CaCu2Si2 [I4/mmm] | PBE | DOS near EF (about ±0.2 eV): 0.308 states/eV per atom
beta-germanium(IV) nitride, (0001)-oriented surface, film 6.2 angstroms in thickness | PBE+D3 | CBM depth below vacuum: 5.17 eV
Si2CGe [P3m1], B substituting for C (site 1 of 2), 1 in 8 | PBEsol | ΔE_sub: -0.89 eV
orthorhombic ordered Ge₀.₅Si₀.₅O₂ [#31], (100)-oriented surface, film 8.4 angstroms in thickness | HSE06@PBE | calculated VBM–CBM gap: 2.91 eV
hcp nickel [#194], (0001)-oriented surface, film 4.0 angstroms in thickness | PBEsol | work function Φ: 5.18 eV [experiment: Ni (Fm-3m): work function 5.35 eV]
Al2CS [P3m1], (11-20) surface, 8.6 Å film | PBEsol | E_surf: 1.22 J/m²
rhombohedral Fe₂O₃ (iron sesquioxide) [#167], (0001)-oriented surface, film 8.9 angstroms in thickness | PBE | magnetization M: 1.20 μB per atom
cubic AgLi₃F₄ [#229] | r²SCAN+rVV10 (remark: doubtful: it includes the strain energy of another functional's geometry) | mixing energy relative to AgF and LiF in the Pm3̄m structure: 162.2 meV/atom
AlIn2N3 [Cmc21] | PBE | mixing energy relative to InN and AlN in the P63mc structure: 15.66 meV/atom
tetragonal NbAs (niobium monoarsenide) [#109], Zr_Nb defect, with 5.56% zirconium | PBE | lattice parameter along the a axis: 3.478 Å | unit-cell edge length c: 11.81 Å | mean dopant–neighbour distance over the 6 closest atoms: 2.683 Å | atomic volume change ΔΩ/Ω0: 0.833 %
In2Ga2As2SbP [Pm] | r²SCAN (remark: doubtful: it includes the strain energy of another functional's geometry) | formation energy from the elements: -0.34 eV atom⁻¹
tetragonal Nb₅CN₄ [#87] | PET-OMat-S (machine-learned potential) | Voigt–Reuss–Hill shear modulus: 117.4 GPa | Young's modulus (Voigt–Reuss–Hill average): 309.6 GPa | C11: 490.3 GPa | C12: 216.5 GPa | C13: 128.2 GPa | C33: 630.5 GPa
In5AlN4As2 [Cm], Sn substituting for In (next to 4 N), 1 in 15 | PBEsol | lattice parameter along the a axis: 6.424 Å | lattice parameter b: 11.26 Å | unit-cell edge length c: 6.434 Å | mean dopant–neighbour distance over the 4 closest atoms: 2.253 Å | atomic volume change ΔΩ/Ω0: 0.333 %
MnP-type nickel monogermanide, (010)-oriented surface, film 5.2 angstroms in thickness | PBEsol (remark: doubtful: it includes the strain energy of another functional's geometry) | E_surf: 1.61 J/m²
stishovite (SiO2) [P42/mnm] | PBE | calculated VBM–CBM gap: 5.07 eV [experiment: optical gap 8.75 eV (single crystal, 290 K, optical absorption threshold)]
tetragonal NiCo₂RuSi₈ [#123] | PBEsol | DOS near EF (about ±0.4 eV): 0.364 states/eV per atom